| compound | symmetry | theory | volume [Å³/atom] | lab value |
|---|---|---|---|---|
| AlInO₄Zn | Cm | PBE | 11.6 | - |
| Al₂As₂Ga₃InSb₄ | C2 | PBEsol | 22.1 | - |
| C₄Si₃Sn | P4̄3m | MACE-MPA-0 (machine-learned potential) | 11.8 | - |
| Zr2HfTiO8 | Immm | MACE-MPA-0 (machine-learned potential) | 12.5 | - |
| layered hexagonal AlN | P63/mmc | CHGNet 0.3.0 (machine-learned potential) | 9.9 | AlN (P63mc): volume = 10.43 Å³/atom (diffraction) |
| zinc-blende GaP | F-43m | PBE | 20.9 | volume = 20.24 Å³/atom (diffraction) |
| Ge₃S₂SeSn₃Te₃ | Cm | MACE-MPA-0 (machine-learned potential) | 27.8 | - |
| BaCd₂Na₄Sb₄Sr | Pm | r²SCAN | 30.5 | - |
| Na4MgTe2Cl2 | I4/mmm | r²SCAN | 25.7 | - |
| AlAs₃GaIn₃N₂ | Cm | PET-OMat-S+D3(BJ) (machine-learned potential) | 20.1 | - |
| HfS₄Ti | Pc | MACE-MPA-0 (machine-learned potential) | 18.6 | - |
| Pb5S4Te | C2/m | PET-OMat-S (machine-learned potential) | 28.7 | - |
| CaMg2Bi2 | P-3m1 | MACE-MPA-0 (machine-learned potential) | 30.7 | volume = 29.76 Å³/atom (diffraction) |
| B2 MnNi | Pm3̄m | vdW-DF-cx | 12.0 | volume = 13.23 Å³/atom (diffraction) |
| Fe₂Li₂PSb | P4mm | PBEsol | 15.0 | - |
| TiNbN2 | P4/mmm | PET-MAD-S 1.6 (machine-learned potential) | 10.2 | - |